Compound	Symmetry	Case	experiment	Method	Remark	Highest-frequency Γ mode without LO–TO splitting [cm^-1]
BN (boron nitride)	No. 42	+1% axial strain in the [010] direction	unstrained BN (hexagonal, AA' stacking, P63/mmc): highest zone-centre phonon 1366 cm⁻¹ (Raman spectroscopy)	GFN1-xTB (tight binding)	without LO-TO splitting	1255
InGaN₂	No. 156	pressurized to 8 GPa	-	PBE	without LO-TO splitting	668
PbZrO3	P4mm	-	-	rev-vdW-DF2	without LO-TO splitting	548
RbMgF₃ (rubidium magnesium trifluoride)	No. 221	using the CsMgF₃ cell parameters	-	PBEsol	without LO-TO splitting	315
MnPC	No. 25	-	-	MACE-MPA-0 (machine-learned potential)	without LO-TO splitting	431
KLiS₂	No. 156	-	-	PBEsol	without LO-TO splitting	466
PtNiSi₂	No. 26	-	-	PBEsol	without LO-TO splitting	409
hcp aluminium	-	-	-	optB88-vdW	without LO-TO splitting	257
LaYO3	R3c	-	-	PBEsol	without LO-TO splitting	589
Sc₂AgSn	No. 216	-	-	PBE	without LO-TO splitting	175
Cr₂AlO₄	No. 141	-	-	PET-OMat-S (machine-learned potential)	doubtful; without LO-TO splitting	750
Y2ZnO4	R3m	-	-	MACE-MPA-0 (machine-learned potential)	without LO-TO splitting	576
rock-salt BaS	Fm-3m	-1% uniaxial strain along [110]	unstrained BaS (Fm-3m): highest zone-centre phonon 150 cm⁻¹ (infrared reflection TO mode)	PET-OMAD-S (machine-learned potential)	without LO-TO splitting	147
NaBiS₂ (sodium bismuth disulfide)	No. 166	-	-	PBE	without LO-TO splitting	247
SrZn2CO	P3m1	-	-	SevenNet-l3i5 (machine-learned potential)	without LO-TO splitting	574
Ba₂ZrTiO₆	No. 225	-	-	SevenNet-0 (machine-learned potential)	without LO-TO splitting	756